crystal & symmetry & method & cell volume per atom [Å³/atom] & measured \\
\hline
SrAgTeBr & R$\bar{3}$m & r²SCAN+rVV10 & 31.2 & - \\
CuAu5Zn6 & Immm & r²SCAN & 15.2 & - \\
La2Pt6P & C2/m & r²SCAN & 18.7 & - \\
lammerite (cupric arsenate) & P2$_{1}$/c & r²SCAN & 11.3 & volume = 11.37 Å³/atom (diffraction) \\
Ti3CuC & Cmcm & r²SCAN & 13.5 & - \\
VFeRu$_{2}$ & Fm$\bar{3}$m & r²SCAN & 13.3 & - \\
Cs3 La3 S8 U1 & R$\bar{3}$m, #166 & r²SCAN+rVV10 & 33.8 & - \\
Na2AgZnF8 & P-1 & r²SCAN & 13.5 & - \\
YSc$_{2}$P$_{3}$ & P$\bar{3}$m1 & r²SCAN & 20.1 & - \\
Ni$_{2}$Rh$_{3}$Pt$_{4}$ & C2/m & r²SCAN & 13.9 & - \\
Y2Ga2Al & Immm & r²SCAN & 21.8 & - \\
La4Zn2GaAl & R-3m & r²SCAN & 27.0 & - \\